| compound | space group | case | theory | formation energy [eV per atom] | measured |
|---|---|---|---|---|---|
| germanium disulphide-II | - | - | r2SCAN+rVV10 | -0.40 | GeS2 (P21/c): formation enthalpy -125 kJ/mol (at 298 K, by fluorine bomb calorimetry) |
| Na₂AgSb | Cmcm | - | DFT-r2SCAN | -0.46 | - |
| Zr₂CdAl | P4/mmm | - | DFT-r2SCAN | -0.29 | - |
| BaPdSi3 | I4mm | - | DFT-r2SCAN | -0.50 | - |
| silver tantalate | R-3c | - | DFT-r2SCAN | -2.23 | - |
| Sr₂Ag₂Al | Immm | - | DFT-r2SCAN | -0.29 | - |
| Pd₅HgP | P4/mmm | - | DFT-r2SCAN | -0.41 | - |
| Ag16Hg8NiSi7O32 | P1 | - | DFT-r2SCAN | -1.12 | - |
| Bi₄Rh₃IrS₄ | R3 | - | DFT-r2SCAN | -0.46 | - |
| Nb₃Bi | Pm-3n | - | DFT-r2SCAN | -0.05 | - |
| Tl₂PbS₂ | P-3m1 | - | r2SCAN+rVV10 | -0.52 | - |
| Li₂Ni₃Sb₂ | R3m | - | r2SCAN+rVV10 | -0.35 | - |
| inverse spinel nickel(II) aluminate | Imma | - | r2SCAN+U | -2.73 | NiAl2O4 (Fd-3m): formation enthalpy -1921 kJ/mol, or -2.844 eV/atom (298 K, Kubaschewski's thermochemical tables) |
| Zr₃₆Ge₁₇BiN₁₈ | P-6m2 | - | DFT-r2SCAN | -1.26 | - |
| Hf₈C₃N₅ | I4/mmm | - | DFT-r2SCAN | -1.65 | - |
| In₄SnSe₈ | R3m | - | r2SCAN+rVV10 | -0.61 | - |
| Ti8N5 | P-4m2 | - | DFT-r2SCAN | -1.59 | - |
| Ti₂TaMo₂ | R-3m | - | DFT-r2SCAN | -0.14 | - |
| CuAlSnS₄ | Imma | - | r2SCAN+rVV10 | -0.80 | - |
| 12R-Ba₄CeMn₃O₁₂ | - | - | DFT-r2SCAN | -2.84 | - |
| Zr₂₁Ta₁₄C₃₅O | R3 | non-spin-polarized | DFT-r2SCAN | -0.90 | - |
| Zr₆Ru₇Al₁₆ | Fm-3m | - | r2SCAN+rVV10 | -0.69 | - |
| Ti₃SiN | Cmcm | - | DFT-r2SCAN | -1.29 | - |
| Y₆BiS₃ | P2₁/m | - | r2SCANh | -1.55 | - |
| Sr₃Sn₂Se₇ | P2₁/c | - | r2SCAN+rVV10 | -1.38 | - |
| Pr2UN3 | C2/m | - | r2SCAN+rVV10 | -1.65 | - |
| GeAs4Se7 | P-3m1 | - | r2SCAN+rVV10 | -0.11 | - |
| Ca₂InCl₅ | P2₁/c | - | r2SCAN+rVV10 | -2.35 | - |
| Mg3ZnS4 | P-43m | - | DFT-r2SCAN | -1.48 | - |
| Ca₅MgO₆ | C2/m | - | r2SCAN+rVV10 | -3.18 | - |
| ScZr₂Sn | Cmcm | - | DFT-r2SCAN | -0.41 | - |
| CaHf₄N₆ | C2/m | - | DFT-r2SCAN | -1.83 | - |